First-principles data

[HSE06] GeSbTe (space group P3m1): calculated energy band gap = 0.24 eV
[r2SCAN] CsLiMg2O3 (space group Ama2): calculated energy band gap = 3.78 eV
[HSE06] InSn2Se2Br (space group P21/m): calculated energy band gap = 0.72 eV
[HSE06] K9HC13O(OH)8 (space group P-1): calculated energy band gap = 0.21 eV
[HSE06] TlPaHf23Si7O64 (space group P1): calculated energy band gap = 4.85 eV
[HSE06] Li4WO5 (space group I4): calculated energy band gap = 4.77 eV [expt.: Li4WO5 (P-1): band gap = 4.12 eV (powder, UV-Vis diffuse reflectance)]
[r2SCANh] ordered Mg0.5Hg0.5Te (space group R3m): calculated energy band gap = 1.07 eV
[r2SCAN] SnS (space group P213): calculated energy band gap = 1.96 eV [expt.: SnS (orthorhombic): band gap = 1.09 eV (indirect, bulk)]
[r2SCAN+U] GaMoO3 (space group C2/c): calculated energy band gap = 2.21 eV
[r2SCAN] CuAl5O8 (space group P4332): calculated energy band gap = 1.54 eV
[r2SCAN] CaTe2O5 (space group P21/c): calculated energy band gap = 3.89 eV
[optB88-vdW] Bi2Te3 (space group P-3c1): calculated energy band gap = 0.62 eV [expt.: Bi2Te3 (tetradymite-type, R-3m): band gap = 0.13 eV (300 K)]